DFT results

crystal  space group  system  experiment  theory  result
NiBrI  #160  -  -  PBE+D3(BJ)  lattice parameter a 3.784 angstrom; c lattice constant 18.27 angstrom
Y₂O₃  #60  -  Y2O3 (Ia-3): density 5.01 g/cm³ (theoretical density)  DFT-PBE  lattice parameter a 8.373 angstrom; cell parameter along the b axis 5.788 angstrom; c lattice constant 5.904 angstrom; ρ 5.242 g cm⁻³; mean distance to the closest neighbouring atom 2.243 angstrom; minimum interatomic distance 2.240 angstrom
half-Heusler LuNiSb  F-43m  Au substituting for Ni, 1 in 8  -  DFT-PBEsol  lattice parameter a 6.233 angstrom; average distance from the dopant site to its 8 nearest neighbors 2.799 angstrom; relative change in volume per atom 2.433 %
GeO₂  -  (101) thin film, thickness ≈ 7 Å  -  DFT (LDA)  lattice parameter a 4.384 angstrom; cell parameter along the b axis 5.241 angstrom; mean distance to the closest neighbouring atom 1.836 angstrom; thickness excluding van der Waals radii 6.391 angstrom
θ-Al2O3  C2/m  -  a = 11.86, c = 5.63 Å (powder, X-ray diffraction, on the paper's own axes)  DFT (LDA)  lattice parameter a 11.71 angstrom; cell parameter along the b axis 2.900 angstrom; c lattice constant 5.600 angstrom
skutterudite RhSb₃  -  -  a = 9.23 Å (CoAs3 type)  DFT (r2SCAN)  lattice parameter a 9.312 angstrom
pyrite IrTe₂  -  -  a = 6.432 Å (powder)  DFT-PBE  lattice parameter a 6.541 angstrom
Ti₃Ta₃Al₂C₄  #156  titanium-site vanadium (site 1 of 3), 16.7% V substitution  -  DFT (r2SCAN)  lattice parameter a 3.088 angstrom; c lattice constant 18.64 angstrom; average distance from the dopant site to its 3 nearest neighbors 2.036 angstrom; relative change in volume per atom -1.181 %
MgCdHgS3  P3m1  In substituting for Hg, 1 in 4  -  DFT (r2SCAN)  lattice parameter a 4.143 angstrom; c lattice constant 10.10 angstrom; average distance from the dopant site to its 4 nearest neighbors 2.504 angstrom; relative change in volume per atom 1.297 %
Mg₃GaAlO₆  #160  -  -  DFT-PBE  lattice parameter a 3.217 angstrom; c lattice constant 41.13 angstrom
PtCuAl4  Cmme  -  -  DFT-PBEsol  lattice parameter a 5.124 angstrom; cell parameter along the b axis 8.509 angstrom; c lattice constant 8.495 angstrom; ρ 6.574 g cm⁻³; mean distance to the closest neighbouring atom 2.580 angstrom; minimum interatomic distance 2.562 angstrom
Ta  -  (111) thin film, thickness ≈ 10 Å  -  DFT-PBE  lattice parameter a 4.694 angstrom; mean distance to the closest neighbouring atom 2.748 angstrom; thickness excluding van der Waals radii 8.969 angstrom
BaSrPd₄As₄  #12  -  -  DFT-PBE  lattice parameter a 11.35 angstrom; cell parameter along the b axis 4.487 angstrom; c lattice constant 9.006 angstrom
Ba3TaTi2O9  P-3m1  F substituting for O (next to 2 Ti), 1 in 18  -  DFT-PBE  lattice parameter a 5.753 angstrom; c lattice constant 7.055 angstrom; average distance from the dopant site to its 2 nearest neighbors 2.219 angstrom; relative change in volume per atom 0.965 %
Ru₂Pt₂NiAl₅  #99  -  -  DFT-PBE  lattice parameter a 3.076 angstrom; c lattice constant 14.53 angstrom; ρ 9.494 g cm⁻³; mean distance to the closest neighbouring atom 2.573 angstrom; minimum interatomic distance 2.513 angstrom
Ba₂GaTaO₆  #225  barium-site indium (In_Ba), site fraction 1/8  -  DFT (r2SCAN)  lattice parameter a 8.046 angstrom; average distance from the dopant site to its 12 nearest neighbors 2.824 angstrom; relative change in volume per atom -0.905 %